[PET-OMat-S (machine-learned potential)] fluorite TiO2: average volume per atom = 9.4 Å³ per atom [expt.: TiO2 (P42/mnm): volume 10.41 Å³/atom (diffraction)]
[DFT-PBEsol] rhombohedral Ge3C [#160]: mean density of states in a window of roughly ±0.2 eV centred on EF = 0.157 states/eV per atom
[DFT-PBE] C16 Zr2Ni, biaxial ε∥ = +2%, (001) plane: strain along the (001) plane normal = -2.137 %
[DFT-PBE] paraelectric LiTaO3: crystal density = 7.186 g cm⁻³, mean NN distance = 1.990 Å, a-axis lattice constant = 5.228 Å, unit-cell edge length c = 13.82 Å, mean bond length between the Ta site and its 6 nearest neighbours = 1.999 Å [expt.: a = 5.22, c = 13.763 Å (trigonal); LiTaO3 (R3c): density 7450 kg/m³ (single crystal, trigonal 3m)]
[mBJ] tetragonal Na3Ca2Cl7 [#139]: average electron effective mass = 1.02 m_e
[DFT-PBE] trigonal MgZn5O6 [#156], +2% equibiaxial strain in (0001), other strain components zero: mean NN distance = 2.028 Å, shortest O nearest-neighbour distance = 2.017 Å, maximum first-shell bond length around oxygen = 2.038 Å
[DFT-PBE] trigonal Ga2AlN3 [#156], external pressure of 12 GPa: a-axis lattice constant = 3.127 Å, unit-cell edge length c = 15.21 Å, crystal density = 5.377 g cm⁻³, mean NN distance = 1.899 Å, shortest Ga nearest-neighbour distance = 1.916 Å, maximum first-shell bond length around gallium = 1.944 Å
[DFT-PBEsol] C14 ScFe2 [#194], spin-polarized, FM: formation energy = -0.28 eV atom⁻¹
[DFT-PBE] monoclinic Fe3Pt6Ni2Ag [#12], +2.4% equibiaxial strain in (010), other strain components zero (remark: doubtful): strain energy = 21.48 meV atom⁻¹
[Tersoff (force field)] wurtzite SiGe [#186], +1% strain applied along the [1-100] axis (remark: without LO-TO splitting): top zone-centre optical mode = 445 cm-1 [expt.: Si0.5Ge0.5 (diamond-type random alloy, Fd-3m): highest zone-centre phonon 490 cm⁻¹ (film, 300 K, Raman scattering)]
[DFT-r2SCAN] cubic Ba2TiTaO6 [#225] (remark: doubtful: it includes the strain energy of another functional's geometry): formation energy = -3.33 eV atom⁻¹
[DFT-PBEsol] tetragonal Ga2AlP3 [#119], biaxial ε∥ = +1.5%, (001) plane: a-axis lattice constant = 3.912 Å, unit-cell edge length c = 16.10 Å, crystal density = 3.496 g cm⁻³, mean NN distance = 2.371 Å, shortest Ga nearest-neighbour distance = 2.370 Å, maximum first-shell bond length around gallium = 2.373 Å
[DFT (LDA)] CoSbS [P213], -1.5% uniaxial strain along [001]: calculated energy band gap = 0.48 eV [expt.: CoSbS (Pbca): band gap 0.69 eV (undoped, from high-temperature resistivity, Arrhenius fit of resistivity)]
[DFT-PBEsol] rutile SnO2 [#136], +3% strain applied along the [001] axis: a-axis lattice constant = 4.718 Å, unit-cell edge length c = 3.308 Å, crystal density = 6.797 g cm⁻³, mean NN distance = 2.050 Å, shortest Sn nearest-neighbour distance = 2.050 Å, maximum first-shell bond length around tin = 2.095 Å [expt.: unstrained SnO2 (P42/mnm): a = 4.72, c = 3.17 Å; unstrained SnO2 (cassiterite, P42/mnm): density 6.95 g/cm³ (single crystal)]
[HSE06@PBE] monoclinic HfZrGe2S8 [#3]: calculated energy band gap = 2.12 eV
[DFT-PBEsol] paraelectric LiNbO3: average volume per atom = 10.6 Å³ per atom [expt.: volume 10.29 Å³/atom (diffraction)]
[MACE-MPA-0+D3(BJ) (machine-learned potential)] Ga3P2As [I-4m2]: bulk elastic modulus = 83 GPa
[SevenNet-l3i5 (machine-learned potential)] orthorhombic Cu6ZnBi [#25], biaxial ε∥ = +1%, (010) plane: average volume per atom = 14.6 Å³ per atom
[r²SCAN+rVV10] Rh2Pt [R32]: mean density of states in a window of roughly ±0.2 eV centred on EF = 1.917 states/eV per atom
[rev-vdW-DF2] cubic Ru2GeSi [#225]: formation energy = -0.28 eV atom⁻¹
[DFT-HSE06] HgGeSe2, sheet (remark: doubtful: the step to a band edge, which was taken from another method's bands, may not hold here): E_vac − E_CBM = 5.37 eV
[PET-MAD-S 1.6+D3(BJ) (machine-learned potential)] W4S5Se3 [P3m1]: average volume per atom = 18.9 Å³ per atom
[DFT-r2SCAN] Fe3MnPtNi [P4mm], -2.25% biaxial strain in the (001) plane, other dimensions held: magnetic moment = 2.05 μ_B/atom
[DFT-r2SCAN] Ge2SSe [R-3m]: formation energy = -0.14 eV atom⁻¹
[PET-OMAD-S (machine-learned potential)] tetragonal Ge [#96]: G_VRH = 35.06 GPa, VRH-averaged elastic modulus E = 86.68 GPa, energy with respect to the hexagonal diamond structure = 108.3 meV atom⁻¹, Poisson's ratio from the Hill-averaged bulk and shear moduli = 0.236, hardness (Vickers, empirical estimate) = 5.294 GPa, longitudinal sound velocity vl (polycrystalline) = 4.127 km s⁻¹ [expt.: Ge (Fd-3m): shear modulus 56.4 GPa (treated as isotropic solid), Young's modulus 132 GPa, Poisson's ratio 0.28, Vickers hardness 7.5 GPa (single crystal, 300 K), longitudinal speed of sound 5.41 km/s]
[PBE+D3(BJ)] orthorhombic Sb2Se3 [Pnma], +3% biaxial strain in the (100) plane, other dimensions held: average electron effective mass = 0.29 m_e [expt.: unstrained Sb2Se3 (Pnma): electron mass 2.2 m_e]
[PET-OMat-S (machine-learned potential)] NiSi [Pmmn], +1.5% biaxial strain in the (001) plane, other dimensions held: lowest q = 0 optical phonon frequency ν_opt (minus sign if imaginary) = 173.0 cm-1
[DFT-PBEsol] monoclinic Ge5S2Se3 [#12], external pressure of 1.5 GPa: average volume per atom = 20.1 Å³ per atom
[PET-OMat-S (machine-learned potential)] tetragonal HfSi2C3 [#119]: G_VRH = 50.14 GPa, VRH-averaged elastic modulus E = 137.6 GPa, elastic modulus C11 = 365.8 GPa, elastic modulus C12 = 42.07 GPa, elastic modulus C13 = 123.3 GPa, elastic modulus C33 = 308.1 GPa
[DFT-PBE] L12 LaTl3 [#221]: bulk elastic modulus = 44 GPa
[DFT-PBE] monoclinic OsFeSb3As [#6]: average volume per atom = 20.3 Å³ per atom
[DFT-PBEsol] PbZn2N2 [P-3m1] (remark: without LO-TO splitting): top zone-centre optical mode = 360 cm-1